Computed values

Formula	Space group	Case	experiment	Theory	Remark	Result
beta′-molybdic anhydride	-	+2% equibiaxial strain in (001)	unstrained MoO3 (Pnma): electronic permittivity = 5.7, refractive index = 2.3	PBEsol	doubtful	mean electronic relative permittivity 5.929; long-wavelength refractive index (mean over directions) 2.435
BeZn4Se4Te	Imm2, orthorhombic	-	-	GW (G0W0 from HSE06)	-	theoretical smallest direct gap 2.763 eV
AlGaSSe2	R3m, rhombohedral	-	-	rVV10	-	volume 23 Å³ per atom
VTi2SiC4	P3m1, trigonal	-	-	HSE06	-	volume 12 Å³ per atom
HfSSe	P3m1, trigonal	-4.5% equibiaxial strain in (0001)	-	HSE12s	-	theoretical band gap 0.6 eV
Hg4SeS2Te	Pm, monoclinic	-	-	Stillinger-Weber (force field)	-	shear modulus (Hill average) 19.03 GPa; Young's modulus (Hill average) 51.26 GPa; highest zone-centre vibration of the computed cell 333.9 cm⁻¹; energy of mixing from Hg4S3Te and Hg4Se3Te in the Amm2 structure 4.172 meV/atom; Poisson's ratio (Hill average) 0.347; longitudinal speed of sound in a polycrystal 3.182 km/s
vacancy-ordered double perovskite cesium hexachlorotellurate(IV)	-	-	optical gap = 3.15 eV (powder, 300 K, UV-vis absorption)	r2SCAN	-	theoretical band gap 2.9 eV
arsenic(III) oxychloride	P4/nmm, tetragonal	-	-	rev-vdW-DF2	-	hole mass (harmonic mean over directions) 0.894 m_e
ZrNb3C3	R3m, rhombohedral	P = 4.5 GPa	-	PET-OMat-S (machine-learned potential)	-	volume 13 Å³ per atom
Mg2Zn2STe3	Pm	-	-	r2SCAN	without LO-TO splitting	highest zone-center phonon 315 cm⁻¹
RbLiO6	C2/m, monoclinic	-	-	LDA	doubtful: it includes the strain energy of another functional's geometry	formation energy -0.8 eV per atom
Mg3ZnO4	P4/mmm, tetragonal	-4.5% strain along [100], no Poisson relaxation	-	TM	-	theoretical band gap 2.8 eV